1. L12 AlPt3: PBEsol heat of formation -0.71 eV/atom [experiment: AlPt3 (P4/mbm): formation enthalpy = -280 kJ/mol (quoted from the de Boer 1988 and Pretorius 1991 compilations)]
2. Ir2PdPtSi4 [Pm, No. 6]: r2SCAN shortest bond length from Pt to its first coordination sphere 2.439 Å, longest Pt–neighbour distance in the first coordination sphere 2.996 Å
3. alpha-H2LiN [I-4, No. 82], -4.5% isotropic strain within the (110) plane: PET-MAD-S 1.6 (machine-learned potential) energy difference ΔE with respect to the unstrained lattice 7.176 meV/atom, mean biaxial stress (tension positive) -3.533 GPa
4. CdNi2O4 [Fd-3m, No. 227], +1.5% isotropic strain within the (110) plane: PBEsol magnetization M 0.28 Bohr magnetons per atom
5. Al2NI [P-6m2], on the lattice of Ga2NI: SCAN density of electronic states g(E) within roughly 0.2 eV on either side of the Fermi level 0.169 states/eV per atom
6. AsMg2RbSe [I-4m2, No. 119]: PBE elastic stiffness coefficient c11 46.73 GPa, elastic stiffness coefficient c12 24.72 GPa, elastic stiffness coefficient c13 13.46 GPa, elastic stiffness coefficient c33 61.92 GPa, elastic stiffness coefficient c44 -2.06 GPa
7. Al2As2BiIn2Sb [Pmm2, No. 25]: PET-OMAD-S (machine-learned potential) lowest Γ-point phonon frequency excluding acoustic modes (imaginary reported as negative) 42.29 cm-1
8. C3Si5 [R3m, No. 160]: r2SCAN (remark: doubtful: it includes the strain energy of another functional's geometry) heat of formation 0.16 eV/atom
9. TiTa2NbC4 [P2/m], -1.6% uniaxial strain along [010]: PBE cell parameter a 5.462 Å, unit-cell edge length b 3.095 Å, length of lattice vector c 5.468 Å, density 10.48 g/cm^3, avg. NN distance r_NN 2.207 Å, shortest bond length from C to its first coordination sphere 2.198 Å
10. GeO3Si [Pm-3m, No. 221]: MACE-MPA-0 (machine-learned potential) polycrystalline longitudinal sound velocity 8.774 km/s, polycrystalline shear wave velocity 4.700 km/s, Debye temperature from elastic constants 737.3 K
11. AgAs [P63/mmc, No. 194]: PBEsol (remark: without LO-TO splitting) highest phonon wavenumber at q = 0 (without LO–TO splitting) 200 cm-1
12. AlSc2N3 [P-3m1]: PET-MAD-S 1.6+D3(BJ) (machine-learned potential) shear modulus (VRH average) 171.2 GPa, aggregate Young's modulus Y (VRH) 408.5 GPa, elastic stiffness coefficient c11 458.1 GPa, elastic stiffness coefficient c12 114.2 GPa, elastic stiffness coefficient c13 88.26 GPa, elastic stiffness coefficient c33 496.3 GPa
13. grattarolaite (Fe3O7P), -1.5% isotropic strain within the (0001) plane: PBEsol (remark: not the ground state) highest spin moment of any atom 3.694 μ_B, energy difference ΔE with respect to the unstrained lattice 2.565 meV/atom, mean biaxial stress (tension positive) -2.263 GPa [experiment: unstrained Fe3O7P (rhombohedral, R3m): ordered moment = 4.14 μB (for Fe, neutron powder diffraction)]
14. rhombohedral AlBiO3, uniaxial strain ∥ [0001]: +2.4%: PET-MAD-S 1.6 (machine-learned potential) energy difference ΔE with respect to the unstrained lattice 4.475 meV/atom, applied uniaxial stress (σ > 0 for tension) 5.337 GPa
15. Ta2Nb2CN3 [P4/mmm]: r2SCAN heat of formation -1.00 eV/atom
16. BaS3Sn [P63/mmc, No. 194]: revPBE average electron effective mass 0.73 m₀
17. Ni3Sn2Sb2 [Cm]: r2SCAN (remark: doubtful: it includes the strain energy of another functional's geometry) heat of formation -0.17 eV/atom
18. AlInSe3 [Cm, No. 8]: SCAN average electron effective mass 0.14 m₀
19. AsGaInSb [P3m1, No. 156], (0001) plane strained biaxially by -3.6%, remaining dimensions unchanged: PBE+D3 density of electronic states g(E) within roughly 0.2 eV on either side of the Fermi level 0.147 states/eV per atom
20. Fe7Ru [Im-3m, No. 229]: MACE-MPA-0 (machine-learned potential) shear modulus (VRH average) 85.47 GPa, aggregate Young's modulus Y (VRH) 224.1 GPa, elastic stiffness coefficient c11 265.1 GPa, elastic stiffness coefficient c12 164.2 GPa, elastic stiffness coefficient c44 121.7 GPa, Poisson's ratio from the Hill-averaged bulk and shear moduli 0.311
21. NbSe8TaW2 [Pmm2, No. 25]: SCAN density of electronic states g(E) within roughly 0.4 eV on either side of the Fermi level 0.335 states/eV per atom
22. ScAlO3 (scandium aluminate) [R3c, No. 161]: SevenNet-0+D3(BJ) (machine-learned potential) K_0 192 GPa [experiment: ScAlO3 (orthorhombic perovskite, Pnma): bulk modulus = 218 GPa (298 K)]
23. NbS2Te2W, free-standing 2D crystal: PBE (remark: doubtful: it includes the strain energy of another functional's geometry) heat of formation -0.56 eV/atom
24. FLuTe [R-3m, No. 166]: PBEsol shear modulus (VRH average) 27.51 GPa, aggregate Young's modulus Y (VRH) 72.38 GPa, elastic stiffness coefficient c11 109.0 GPa, elastic stiffness coefficient c12 45.02 GPa, elastic stiffness coefficient c13 31.09 GPa